Task: estimate the PBE+D3(BJ) result for lithium indium fluoride (LiInF$_{4}$) (No. 166).
Answer: theoretical band gap 3.6 eV

Task: estimate the DFT (LDA) result for BiSe (P63mc) (remark: doubtful).
Answer: mean Fermi velocity 4.539 10⁵ m/s

Q: What does PBE+SOC give for hexagonal ZnS?
A: The theoretical band gap is 2.3 eV.
In experiments on ZnS (P63mc), the band gap is 3.91 eV (2H, 2 K, gap at Gamma).

Q: What does PET-MAD-S 1.6 (machine-learned potential) give for Ge$_{2}$Si$_{9}$C (No. 156)?
A: The lowest optical phonon at the zone centre (negative if imaginary) is 61.00 cm⁻¹.

Q: What does DFT-PBEsol give for GeSi$_{2}$N$_{4}$ (No. 160)?
A: The static dielectric constant is 13.

Q: What does DFT-PBE give for Al$_{3}$P$_{2}$As (No. 156) (-1.2% uniaxial strain parallel to [0001])?
A: The energy relative to the unstrained cell is 1.353 meV/atom and the uniaxial stress, positive in tension is -1.664 GPa.

Task: estimate the DFT-PBEsol result for Gd2CuO4 (I4/mmm) (-0.5% uniaxial strain along [110]).
Answer: largest spin moment on one atom 6.772 μB, energy relative to the unstrained cell 0.367 meV/atom and uniaxial stress, positive in tension -1.599 GPa

Q: What does BLYP give for SiGe (P-3m1) (+1.6% biaxial strain in the (11-20) plane)?
A: The volume is 24 Å³/atom.

Q: What does DFT (LDA) give for rhombohedral MoS$_{2}$ (+0.8% uniaxial strain parallel to [11$\bar{2}$0])?
A: The volume is 17 Å³/atom.
When unstrained MoS2 (R3m) is measured, the volume is 17.61 Å³/atom (diffraction).

Task: estimate the MACE-MPA-0+D3(BJ) (machine-learned potential) result for YSc2N3 (C2/m) (remark: without LO-TO splitting).
Answer: highest zone-center phonon frequency 631 cm-1

Task: estimate the DFT-PBEsol result for ScLuO3 (I4/mcm).
Answer: formation energy -3.1 eV/atom

Task: estimate the GFN1-xTB (tight binding) result for Mo$_{2}$S$_{3}$Se (No. 187) (remark: doubtful: it relaxed to a cell whose proportions differ from the given one's by over 8%).
Answer: energy relative to the P3m1 order -7.768 meV/atom

Task: estimate the DFT-PBEsol result for InGaAl2N4 (Cm) (-2.4% uniaxial strain along [010]).
Answer: energy relative to the unstrained cell 5.780 meV/atom and uniaxial stress, positive in tension -6.469 GPa

Q: What does DFT (LDA) give for cobalt molybdenum vanadium phosphide (Co$_{2}$MoVP$_{4}$) (No. 187) (-1.5% uniaxial strain parallel to [0001])?
A: The mean transverse strain is 0.526 %.

Q: What does MACE-MPA-0 (machine-learned potential) give for niobium tungsten molybdenum oxide (Nb$_{2}$WMoO$_{8}$) (No. 47) (remark: doubtful: it relaxed to a cell whose proportions differ from the given one's by over 8%)?
A: The volume is 13 Å³/atom.

Task: estimate the DFT-PBE result for Sc$_{2}$Ge$_{2}$Se$_{5}$ (No. 164) (remark: doubtful: it includes the strain energy of another functional's geometry).
Answer: formation energy -1.0 eV/atom